First-principles data

formula; space group; system; theory; remark; highest-frequency Γ mode without LO–TO splitting [cm⁻¹]; observed
orthorhombic ordered Cd0.6Mg0.4S0.2Te0.8; Imm2; -; DFT (PBEsol); without LO-TO splitting; 287; -
trigonal ordered CsLaS0.5Se1.5; P3m1; +1.5% biaxial strain parallel to (0001); DFT (PBEsol); without LO-TO splitting; 220; -
monoclinic sulfur(VI) oxide; P21/c; applied [001]–[010] shear of +1.5%; rVV10; without LO-TO splitting; 1429; -
tetragonal MoRhTaW; P4mm; -; HSE06 hybrid DFT; without LO-TO splitting; 263; -
tetragonal beryllium telluride; P42/mnm; +2% uniaxial strain parallel to [110]; r2SCAN meta-GGA; without LO-TO splitting; 500; BeTe (F-43m): highest zone-centre phonon = 461 cm⁻¹ (film, Raman scattering)
rhombohedral ordered Al0.2Sc0.4Ga0.4N; R-3m; -; r2SCAN meta-GGA; without LO-TO splitting; 728; -
trigonal ordered TiS0.4Se1.2Te0.4; P3m1; -1% biaxial strain parallel to (0001); rVV10; without LO-TO splitting; 348; -
trigonal SSe5Zr3; P3m1; at a pressure of 1 GPa; GFN1-xTB (tight binding); "doubtful: it relaxed to a cell whose proportions differ from the given one's by over 8%; without LO-TO splitting"; 258; -
rhombohedral ordered Sc0.4In0.4Ga0.2N; R-3m; -; DFT (PBEsol); without LO-TO splitting; 621; -
trigonal AsB2InSb2; P3m1; -; DFT (PBEsol); without LO-TO splitting; 616; -
rhombohedral Ge4NiPt3Ti4; R3m; -; r2SCAN meta-GGA; without LO-TO splitting; 307; -
Hg4STe3; R3m; -; PET-OMAD-S (machine-learned potential); without LO-TO splitting; 240; -
tetragonal strontium thioaluminate; I422; +0.8% biaxial strain parallel to (110); r2SCAN meta-GGA; without LO-TO splitting; 512; -
tetragonal Mo5Ta2Ti; I4/mmm; -; PET-OMat-S (machine-learned potential); without LO-TO splitting; 264; -
Hg6S2Te3Se; Cm; -; DFT (PBEsol); without LO-TO splitting; 243; -
In2GaAs3; Cmc21; -; r2SCAN meta-GGA; without LO-TO splitting; 253; -
B4 magnesium selenide; -; +0.75% biaxial strain parallel to (11-20); r2SCAN meta-GGA; without LO-TO splitting; 294; -
trigonal CuPd2Sn2; P-3m1; -; DFT (PBEsol); without LO-TO splitting; 189; -
orthorhombic CaCdCu4O6; Pmm2; -; SevenNet-l3i5 (machine-learned potential); without LO-TO splitting; 564; -
hexagonal magnesium carbodiimide; P63/mmc; -; DFT (PBEsol); without LO-TO splitting; 2279; -
tetragonal AuInPd2; P4/mmm; -; DFT (PBEsol); without LO-TO splitting; 187; -
tetragonal Ba3CaN2O; P4/mmm; -; SevenNet-0 (machine-learned potential); without LO-TO splitting; 418; -
tetragonal O6SbScSr2; I4/m; (110) plane strained biaxially by +1.6%, remaining dimensions unchanged; DFT (PBEsol); without LO-TO splitting; 733; -
CsNaZn2P2; P4mm; -; HSE06 hybrid DFT; without LO-TO splitting; 300; -